DFT results

Q: What does DFT-PBEsol give for AlB2-type YB<sub>2</sub> [P6/mmm] (+2.4% (0001) biaxial strain)?
A: The density of states within about 0.2 eV of the Fermi level is 0.314 states/eV per atom, the mean Fermi velocity is 6.046 10⁵ m/s, the energy relative to the unstrained cell is 16.32 meV/atom and the mean in-plane stress, positive in tension is 8.949 GPa.

Q: What does GW (G₀W₀@PBE) give for TiPtSi [F-43m]?
A: The calculated smallest direct gap is 2.390 eV.

Task: estimate the DFT-PBEsol result for Si<sub>2</sub>GeSn [P-4m2].
Answer: volume 24.1 Å³ per atom

Task: estimate the hybrid DFT (HSE06) result for Ti<sub>2</sub>SiO<sub>6</sub> [C2].
Answer: calculated smallest direct gap 5.460 eV

As measured, MoSe2 (2H, P63/mmc) has a highest zone-centre phonon of 353 cm⁻¹ (few layers, film, 2 layers, 300 K, confocal Raman).
Task: estimate the r2SCAN+rVV10 result for 3R-MoSe<sub>2</sub> (+1.5% (0001) biaxial strain) (remark: without LO-TO splitting).
Answer: top optical phonon 347 cm⁻¹

In the lab, GaN (zincblende, F-43m) at ambient pressure shows a band gap of 3.28 eV (0 K).
Q: What does HSE06@PBE give for zinc-blende GaN [F-43m] (at a pressure of 8 GPa)?
A: The calculated smallest direct gap is 3.338 eV.

Task: estimate the DFT-PBEsol result for the W-Pt-Pd compound WPtPd [Imm2] (-3.6% (001) biaxial strain).
Answer: lattice constant a 2.657 Å, lattice constant b 3.780 Å, lattice constant c 8.458 Å, density 18.98 g/cm³, mean distance to the nearest neighbour 2.657 Å and shortest distance from W to its first shell of neighbours 2.657 Å

Task: estimate the SevenNet-l3i5 (machine-learned potential) result for the barium lead tin oxide Ba<sub>2</sub>PbSnO<sub>6</sub> [P4/mmm].
Answer: volume 15.6 Å³ per atom

Measurements on Bi (Cmce) find a = 4.53, c = 4.87 Å (film, 1 layer, 295 K, STM, on the paper's own axes). Measurements on unstrained Bi (α, R-3m) find a density of 9790 kg/m³ (293 K).
Q: What does DFT-PBEsol give for Bi-IV [Cmce] (-0.8% (001) biaxial strain)?
A: The lattice constant a is 11.25 Å, the lattice constant b is 6.610 Å, the lattice constant c is 6.583 Å, the density is 11.34 g/cm³, the mean distance to the nearest neighbour is 3.295 Å and the shortest distance from Bi to its first shell of neighbours is 3.246 Å.

Task: estimate the SCAN result for ZnGeNAs [P3m1] (remark: doubtful: it includes the strain energy of another functional's geometry).
Answer: energy of formation 0.31 eV per atom

Task: estimate the DFT-PBE result for the hafnium titanium nitride HfTiN<sub>2</sub> [P4/mmm].
Answer: density of states within about 0.2 eV of the Fermi level 0.424 states/eV per atom, mean Fermi velocity 7.130 10⁵ m/s, shear modulus (Hill average) 174.0 GPa, Young's modulus (Hill average) 429.6 GPa, elastic constant C11 491.6 GPa and elastic constant C12 194.0 GPa

Q: What does DFT-PBE give for the Ta-Nb-Co compound TaNbCo<sub>4</sub> [P-6m2] (AFM, alternating (11-20) planes)?
A: The density of states within about 0.4 eV of the Fermi level is 1.517 states/eV per atom and the energy relative to the ferromagnetic start is 2.20 meV per Co atom.

Task: estimate the GFN1-xTB (tight binding) result for the cadmium zinc gallium oxide CdZnGa<sub>4</sub>O<sub>8</sub> [F-43m].
Answer: volume 11.9 Å³ per atom

Q: What does TPSS give for SnCdTeSe [P-6m2] (lattice parameters set to CdGeTeSe values) (remark: doubtful)?
A: The density of states within about 0.2 eV of the Fermi level is 0.082 states/eV per atom.

Q: What does PBE0@PBE give for the tungsten molybdenum sulfide WMo<sub>3</sub>S<sub>8</sub> [P-6m2] (-0.5% (0001) biaxial strain)?
A: The calculated band gap is 1.93 eV.

Task: estimate the DFT-PBEsol result for Li<sub>3</sub>PO<sub>4</sub> [Pnma] (under biaxial strain of -3% in the (001) plane, other dimensions fixed).
Answer: energy relative to the unstrained cell 12.93 meV/atom and mean in-plane stress, positive in tension -6.778 GPa

Task: estimate the DFT-PBEsol result for the strontium hafnium zirconium oxide Sr<sub>2</sub>HfZrO<sub>6</sub> [P4/mmm].
Answer: density 6.425 g/cm³, mean distance to the nearest neighbour 2.230 Å, lattice constant a 4.119 Å, lattice constant c 8.239 Å and mean distance from the Sr site to its 12 nearest neighbours 2.913 Å

Q: What does DFT (r2SCAN) give for CdZnTe2 [Cm]?
A: The mean electron mass is 0.10 electron masses.

Q: What does DFT-PBEsol give for the Co-Pt-Cu compound CoPtCu [P3m1]?
A: The net moment is 0.64 μB per atom.

Experiment gives LuTaO4 (P2/c) a volume of 11.92 Å³/atom (diffraction).
Task: estimate the DFT (r2SCAN) result for LuTaO4 [R-3m].
Answer: volume 11.0 Å³ per atom

Task: estimate the PBE+rVV10L result for the molybdenum rhenium selenide MoReSe<sub>4</sub> [P-6m2].
Answer: calculated band gap 0.00 eV

In the lab, unstrained Sn (α, Fd-3m) shows a band gap of 0.0 eV (0 K).
Task: estimate the DFT (r2SCAN) result for alpha-Sn (-1.5% (001) biaxial strain).
Answer: calculated band gap 0.00 eV

Task: estimate the PBE+D3 result for Au3In4Sn [P4mm].
Answer: density of states within about 0.2 eV of the Fermi level 0.428 states/eV per atom

Task: estimate the PBE+D3(BJ) result for MoWS<sub>2</sub>Se<sub>2</sub> [P3m1] (-1.5% (0001) biaxial strain).
Answer: lattice constant a 3.165 Å, lattice constant c 12.48 Å, density 7.698 g/cm³, mean distance to the nearest neighbour 2.438 Å, shortest distance from Mo to its first shell of neighbours 2.393 Å and longest distance from Mo to its first shell of neighbours 2.515 Å

Task: estimate the DFT (r2SCAN) result for NbTaYLaO<sub>8</sub> [P2].
Answer: calculated band gap 3.98 eV

In the lab, Ga3AlN4 (alloy, P63mc) shows a band gap of 3.95 eV (film, 106 nm, 300 K, spectroscopic ellipsometry).
Q: What does DFT-PBEsol give for the gallium aluminum nitride Ga<sub>3</sub>AlN<sub>4</sub> [P3m1]?
A: The calculated smallest direct gap is 2.307 eV.

Task: estimate the DFT-PBEsol result for the barium iron oxide BaFeO<sub>3</sub> [P6<sub>3</sub>/mmc].
Answer: density of states within about 0.2 eV of the Fermi level 0.303 states/eV per atom, spin polarisation near the Fermi level -99.98 % and largest spin moment on one atom 1.673 μB

Task: estimate the DFT-PBEsol result for Cu4In3AlO8 [P2/m] (+1% uniaxial strain along [001], other dimensions held).
Answer: energy relative to the unstrained cell 1.295 meV/atom and uniaxial stress, positive in tension 3.651 GPa

Q: What does SevenNet-0 (machine-learned potential) give for the tantalum tin sulfide Ta<sub>3</sub>SnS<sub>6</sub> [P6<sub>3</sub>/mcm] (-1% (11-20) biaxial strain)?
A: The energy relative to the unstrained cell is 1.342 meV/atom and the mean in-plane stress, positive in tension is -0.995 GPa.

Q: What does WC give for YAlO3 [R32] (+2.4% uniaxial strain along [1-100])?
A: The mean electron mass is 0.47 electron masses.

Task: estimate the DFT-PBEsol result for CaCdS2O8 [Amm2] (+2.4% uniaxial strain along [100], other dimensions held) (remark: doubtful).
Answer: hole mass (harmonic mean over directions) 3.443 m_e

Q: What does PBEsol+D3 give for Mg3Zn5O8 [Pm] (remark: doubtful: the differences between the cells may be largely numerical noise or rounding)?
A: The mean electron mass is 0.24 electron masses.